| compound | space group | case | theory | remark | result | measured |
|---|---|---|---|---|---|---|
| Ag2HgSiS4 | Pmn21 | Sb substituting for Hg, 1 in 4 | DFT (r2SCAN) | - | substitutional energy 1.16 eV | - |
| Pt2Au3Ag2 | C2/m, No. 12 | (100) face, 9.5 Å thin film | MACE-MPA-0 (machine-learned potential) | - | surface energy γ 1.08 J/m^2 | - |
| KNaPdS2 | Cmc2_1, No. 36 | - | DFT-LDA | doubtful | directionally averaged hole effective mass (harmonic mean) 2.306 m₀ | - |
| boron phosphide | Fmm2, No. 42 | - | rev-vdW-DF2 | - | average volume per atom 16.4 Å³/atom | BP (F-43m): volume = 11.77 Å³/atom (diffraction) |
| GaAl4BN6 | P3, No. 143 | C_{N} defect (site 1 of 4), on 1 of 18 sublattice sites | MACE-MPA-0+D3(BJ) (machine-learned potential) | - | substitutional energy 3.72 eV | - |
| Sr3CaFe4O12 | Amm2, No. 38 | K_{Sr} defect (site 3 of 3), on 1 of 6 sublattice sites | hybrid DFT (HSE06) | - | substitutional energy 4.89 eV | - |
| HfGe | Cmcm, No. 63 | (010) face, 10.0 Å thin film | hybrid DFT (HSE06) | - | D(E) averaged from about 0.2 eV below to about 0.2 eV above E_F 0.452 states/eV per atom | - |
| Sr2NiZn2P3 | P6_3/mmc, No. 194 | Zr_{Sr} defect, on 1 of 12 sublattice sites | DFT (r2SCAN) | doubtful | near-E_F spin polarization -11.09 %; total spin magnetic moment of the cell 0.625 μB; highest spin magnetic moment among all atomic sites 0.173 μB | - |
| TaAl2 | Pnma, No. 62 | Mn_{Ta} defect, on 1 of 8 sublattice sites | r2SCAN+rVV10 | - | substitutional energy 0.39 eV | - |
| SrRh4Ga6 | P-6m2, No. 187 | Sr_{i}^0 defect, supercell size: 33 atoms, reference: pure elements | hybrid DFT (HSE06) | doubtful: it includes the strain energy of another functional's geometry | defect formation enthalpy ΔH_f 4.82 eV | - |
| Au2BrI | P42cm | - | optB88-vdW | - | ΔE_f -0.21 eV per atom | - |
| RuRh2Pt | I4/mmm, No. 139 | (100) face, 5.7 Å thin film | hybrid DFT (HSE06) | - | E_vac − E_F 4.98 eV | - |
| TiNbMoCo | Imm2 | (010) surface, 6.4 Å film | DFT (r2SCAN) | - | surface energy γ 2.43 J/m^2 | - |
| Zn2WMoN4 | P-6m2 | - | DFT (PBEsol) | - | ΔE_f -0.41 eV per atom | - |
| Ta4Pt | I4/m, No. 87 | - | DFT (r2SCAN) | - | ΔE_f -0.30 eV per atom | - |
| RhSn4 | I41/acd | (001) surface, 11.6 Å film | HISS | doubtful: it includes the strain energy of another functional's geometry | surface energy γ 0.63 J/m^2 | - |